Computed values

Crystal	Symmetry	System	Method	Remark	Result	experimental value
Ag<sub>8</sub>Ge	I4/mmm, tetragonal	-	DFT (LDA)	-	density of states within about 0.2 eV of the Fermi level 0.236 states/eV per atom	-
KRb2Ag3BiSb	R3m, no. 160	-	PET-OMat-S (machine-learned potential)	-	shear modulus (Hill average) 4.83 GPa; Young's modulus (Hill average) 13.12 GPa; elastic constant C11 24.64 GPa; elastic constant C12 7.74 GPa; elastic constant C13 10.78 GPa; elastic constant C33 31.11 GPa	-
AuRhS<sub>2</sub>	P6<sub>3</sub>/mmc, hexagonal	-	SevenNet-0 (machine-learned potential)	without LO-TO splitting	top optical phonon 366 cm-1	-
MgZrPd<sub>2</sub>	P6<sub>3</sub>/mmc, hexagonal	-	DFT-r2SCAN	-	lattice constant a 4.390 Å; lattice constant c 8.563 Å; density 7.631 g/cm³; mean distance to the nearest neighbour 2.706 Å	-
TiCu<sub>3</sub>	Pm-3m, cubic	-	MACE-MPA-0 (machine-learned potential)	-	volume 13.3 Å³/atom	-
AgPtB	P-3m1, trigonal	-2% uniaxial strain along [11-20]	DFT-r2SCAN	-	energy relative to the unstrained cell -1.491 meV/atom; uniaxial stress, positive in tension -1.016 GPa	-
α-PbO2	Pbcn	-0.8% uniaxial strain along [100]	MACE-MPA-0 (machine-learned potential)	-	volume 14.4 Å³/atom	unstrained PbO2 (Pbcn): volume 13.49 Å³/atom (diffraction)
CaLaRu<sub>4</sub>Ge<sub>4</sub>	P4/mmm, tetragonal	-	optB86b-vdW+SOC	-	density of states within about 0.2 eV of the Fermi level 0.505 states/eV per atom	-
MoTlF<sub>6</sub>	R-3, rhombohedral	-	DFT-HSE06	-	net moment 0.12 μB/atom	-
CdHgZn2S4	I-42m	-1% uniaxial strain along [001]	DFT-PBEsol	-	volume 21.9 Å³/atom	-
AuGeSb	F-43m, cubic	-	rev-vdW-DF2	-	reflectance at 589 nm 66.02 %; refractive index at 589 nm 2.982; extinction coefficient at 589 nm 4.387; refractive index at 193 nm 0.735; extinction coefficient at 193 nm 2.246	-
Nb4Al3	P6/mmm	-	DFT-PBEsol	-	lattice constant a 5.145 Å; lattice constant c 5.018 Å; density 6.532 g/cm³; mean distance to the nearest neighbour 2.613 Å	-
ordered GaSe<sub>0.75</sub>S<sub>0.25</sub>	P6<sub>3</sub>mc, hexagonal	at 1.5 GPa	r2SCAN+D3(BJ)	-	volume 22.7 Å³/atom	-
Y<sub>2</sub>OsPt<sub>3</sub>Si<sub>4</sub>	P-4m2, tetragonal	+2.4% biaxial strain in the (001) plane, other dimensions held	HISS+SOC	-	calculated band gap 0.00 eV	-
Sn<sub>5</sub>S<sub>7</sub>	P-3m1, trigonal	+0.8% biaxial strain in the (0001) plane	rev-vdW-DF2	-	volume 23.5 Å³/atom	-
ordered Sc<sub>2</sub>Se<sub>0.5</sub>S<sub>0.5</sub>Te<sub>2</sub>	Pm, monoclinic	-	rev-vdW-DF2	-	calculated band gap 0.47 eV	-
Ta5CoRu5Pt	Imm2	-	SevenNet-l3i5 (machine-learned potential)	-	shear modulus (Hill average) 28.75 GPa; Young's modulus (Hill average) 83.07 GPa; Poisson's ratio (Hill average) 0.445; longitudinal speed of sound in a polycrystal 4.428 km/s; transverse speed of sound in a polycrystal 1.395 km/s; elastic Debye temperature 189.3 K	-
CaCrH<sub>6</sub>	R-3, rhombohedral	-	DFT-r2SCAN	-	energy of formation 0.00 eV/atom	-
MnPd<sub>4</sub>Ag	P-1, triclinic	-	DFT-HSE06	-	net moment 0.00 μB/atom	-
Cu<sub>3</sub>IrGa<sub>8</sub>	Pm-3m, cubic	-	DFT-r2SCAN	-	shear modulus (Hill average) 34.17 GPa; Young's modulus (Hill average) 92.28 GPa; elastic constant C11 130.8 GPa; elastic constant C12 88.73 GPa; elastic constant C44 47.32 GPa; Poisson's ratio (Hill average) 0.350	-
Sn2Pb6Se6TeS	Imm2	-	optPBE-vdW	doubtful: it includes the strain energy of another functional's geometry	energy of formation -0.54 eV/atom	-
In<sub>4</sub>NP<sub>2</sub>As	P-4m2, tetragonal	Pmm2 order with 57% unlike pairs	DFT-PBEsol	doubtful: a label or description may not fit the structure that was computed	energy relative to the Pmm2 order with 29% unlike pairs -3.906 meV/atom	-
Ta<sub>2</sub>W<sub>4</sub>C<sub>3</sub>N<sub>3</sub>	P3m1, trigonal	-	DFT-HSE06	-	calculated band gap 0.00 eV	-
Ga<sub>4</sub>SnSb<sub>2</sub>Te	Fmm2, orthorhombic	+0.8% biaxial strain in the (001) plane	Hartree-Fock	-	volume 31.3 Å³/atom	-